Simulation summary

## CrFeH (Pmma), +1.5% (100) biaxial strain
HSE06 results
calculated electronic band gap: 0.0 eV

## BaO₃Ta (P6₃/mmc)
PBEsol results
calculated electronic band gap: 0.0 eV

## Al₂Ga₃InN₆ (R3), -3% (11-20) biaxial strain
HSE06@PBE results
calculated electronic band gap: 3.4 eV

## AgGa₂PSe₂ (I-4m2)
HSE06 results
calculated electronic band gap: 1.3 eV

## AgBGeSe4 (I-4)
HSE06 results
calculated electronic band gap: 2.4 eV

## Ag₂Ca₃Ga (P4/mmm), -2% (100) biaxial strain
HSE06 results
calculated electronic band gap: 0.0 eV

## Cu₂F₆RbTl (I422), P = 4 GPa
HSE03 results
calculated electronic band gap: 0.0 eV

## KLaZrSnO6 (I-4), +1% biaxial strain in the (110) plane
HSE06@PBE results
calculated electronic band gap: 5.8 eV

## Rb₂S₄SeTe (P1), uniaxial [001] strain of +2.4%
PBEsol results
calculated electronic band gap: 1.3 eV

## Ga₄S₃Te (Pm)
LC-ωPBE results
calculated electronic band gap: 6.6 eV

## ilmenite-type GeMgO₃ (R-3)
DD-RSH-CAM results
calculated electronic band gap: 7.8 eV
measured: GeMgO3 (Pbca): optical gap = 5.68 eV (polycrystal, 295 K, diffuse reflectance)

## PtW₃ (Pm-3n), with the lattice vectors of V₃Pt
PBEsol results
calculated electronic band gap: 0.0 eV

## corundum-type In₂S₃, under +1.8% shear between [11-20] and [1-100]
HSE06 results
calculated electronic band gap: 1.5 eV
measured: unstrained In2S3 (I41/amd): band gap = 2.1 eV

## PbZnSTe (R3m), at 0.5 GPa
optPBE-vdW results
calculated electronic band gap: 0.0 eV

## TiRhPtCu (Pmmm), at 6 GPa
HSE06 results
calculated electronic band gap: 0.0 eV

## In₂O₅Sn₂ (P-3m1), with the lattice vectors of In₂Zn₂O₅
LDA results
calculated electronic band gap: 0.0 eV

## Pb3SeTe2 (Immm)
evGW@r2SCAN results
calculated electronic band gap: 0.8 eV

## BaFeMnP₂ (I-4m2)
HSE06 results
calculated electronic band gap: 0.0 eV

## SiTe₂ (Pa-3), ε = +1.6% along [111], all other strain components zero
HISS results
calculated electronic band gap: 0.0 eV

## Hf₄N₂O₅ (I4cm)
HISS results
calculated electronic band gap: 4.8 eV

## FeIn₅Pd₄ (P4/mmm)
PBEsol+SOC results
calculated electronic band gap: 0.0 eV

## Ac₂KOsSe₆ (Fm-3m)
HSE06 results
calculated electronic band gap: 0.0 eV

## NNa₉Te₃ (Pm-3m)
DD-RSH-CAM results
calculated electronic band gap: 1.8 eV

## purple gold (Al₂Au), -1% (111) biaxial strain
HSE06 results
calculated electronic band gap: 0.0 eV
measured: unstrained Al2Au (Fm-3m): band gap = 0 eV (a metal, no gap)

## LiCoF4 (Cmmm)
HSE06 results
remark: not the ground state
calculated electronic band gap: 3.9 eV

## Pt (Im-3m)
LDA results
calculated electronic band gap: 0.0 eV
measured: Pt (Fm-3m): band gap = 0 eV (a metal, no gap)

## MgPt₉Zr₂ (P4/mmm), +2% (110) biaxial strain, out-of-plane dimension fixed
HSEsol results
calculated electronic band gap: 0.0 eV

## Br₅ClCs₂Hf (I4mm)
PBEsol results
calculated electronic band gap: 3.1 eV

## C₄Nb₂TaW (R3m)
HSE06 results
calculated electronic band gap: 0.0 eV

## Ag₄GeS₆Si (Cm), P = 8 GPa
HSE06 results
calculated electronic band gap: 1.8 eV

## Ag₃Sc₃Te₈V (R-3m), P = 3 GPa
PBEsol+DMFT results
calculated electronic band gap: 0.0 eV

## Ag₂CaPbSSe₃ (P1), P = 2 GPa
r2SCAN-L results
calculated electronic band gap: 0.0 eV